First-principles data

monoclinic K3Sr5Nb4V4O24 (space group C2, #5) was studied in r2SCAN, where its formation energy equals -2.95 eV per atom.
Within r2SCAN+rVV10, chalcopyrite MgSnAs2 (space group I-42d, #122) is found to have a formation energy of -0.40 eV per atom.
Within r2SCAN+U, monoclinic Li5Co5Fe2Al2O14 (space group P2/m, #10) is found to have a formation energy of -2.00 eV per atom.
Within r2SCAN+rVV10, P2O2Te (space group P1) is found to have a formation energy of -1.15 eV per atom.
ScAl3Mo4O12 (space group R-3) was studied in r2SCAN+U, where its formation energy equals -2.69 eV per atom.
monoclinic Sr2In3N2 (space group P21/m, #11) was studied in r2SCAN, where its formation energy equals -0.52 eV per atom.
Zn2Sc2S5 (space group Cc) was studied in r2SCAN+rVV10, where its formation energy equals -1.64 eV per atom.
Within r2SCAN, tetragonal LuGa3 (space group I4/mmm, #139) is found to have a formation energy of -0.41 eV per atom. In experiments on LuGa3 (Pm-3m), the formation enthalpy is -209 kJ/mol (high-temperature direct synthesis calorimetry).
Within r2SCAN, monoclinic BaSrCu2S3 (space group C2, #5) is found to have a formation energy of -1.47 eV per atom.
Within r2SCAN+rVV10, monoclinic Ge2MoO7 (space group P21, #4) is found to have a formation energy of -1.95 eV per atom.
monoclinic Cr2RuS5 (space group C2/c, #15) was studied in r2SCAN+rVV10, where its formation energy equals -0.82 eV per atom.
tetragonal Th5Pt4Cd (space group P4/m, #83) was studied in r2SCAN, where its formation energy equals -1.05 eV per atom.